Within MACE-MPA-0 (machine-learned potential), Ca2TiSnO6 in No. 25 (remark: without LO-TO splitting) is found to have an ω_max(Γ) of 744 cm^-1.
Within PET-MAD-S 1.6 (machine-learned potential), ordered Hg0.5Zn0.5S in No. 156 (ε_[0001] = +0.8%, uniaxial) (remark: without LO-TO splitting) is found to have an ω_max(Γ) of 320 cm^-1.
Within DFT-PBE, hexagonal lithium iodate (-1% isotropic strain within the (0001) plane) (remark: without LO-TO splitting) is found to have an ω_max(Γ) of 769 cm^-1. Experimentally, unstrained LiIO3 (P63) has a highest zone-centre phonon of 848 cm⁻¹ (single crystal, E1 polar mode, Raman).
Within DFT (r2SCAN), delta′-niobium mononitride in No. 194 (remark: without LO-TO splitting) is found to have an ω_max(Γ) of 665 cm^-1.
Within DFT-PBE, CaCdSn2 in No. 123 (+1.2% isotropic strain within the (001) plane) (remark: without LO-TO splitting) is found to have an ω_max(Γ) of 185 cm^-1.
A 2D sheet of cadmium(II) bromide (under an in-plane biaxial strain of +0.75%) was studied in PET-OMat-S (machine-learned potential) (remark: without LO-TO splitting), where its ω_max(Γ) equals 164 cm^-1.
ordered Sn0.5Ge0.5 in No. 69 (shear strain of +0.75% between the [010] and [100] directions) was studied in PET-OMAD-S (machine-learned potential) (remark: without LO-TO splitting), where its ω_max(Γ) equals 203 cm^-1.
Within rVV10, YPbAsI2 in No. 187 (remark: without LO-TO splitting) is found to have an ω_max(Γ) of 254 cm^-1.
Within PBE+D3, ordered In0.5Ga0.5P in No. 156 (remark: without LO-TO splitting) is found to have an ω_max(Γ) of 351 cm^-1. In the lab, In0.5Ga0.5P (alloy, F-43m) shows a highest zone-centre phonon of 372 cm⁻¹ (infrared transmission).
Within SevenNet-l3i5 (machine-learned potential), IrPdSi2 in No. 11 (remark: without LO-TO splitting) is found to have an ω_max(Γ) of 390 cm^-1.
Within DFT-PBEsol, SrPbZrTiO6 in No. 25 (fixed BaSrZrTiO6 cell) (remark: without LO-TO splitting) is found to have an ω_max(Γ) of 760 cm^-1.
RbYOTe in No. 25 was studied in DFT-PBEsol (remark: without LO-TO splitting), where its ω_max(Γ) equals 393 cm^-1.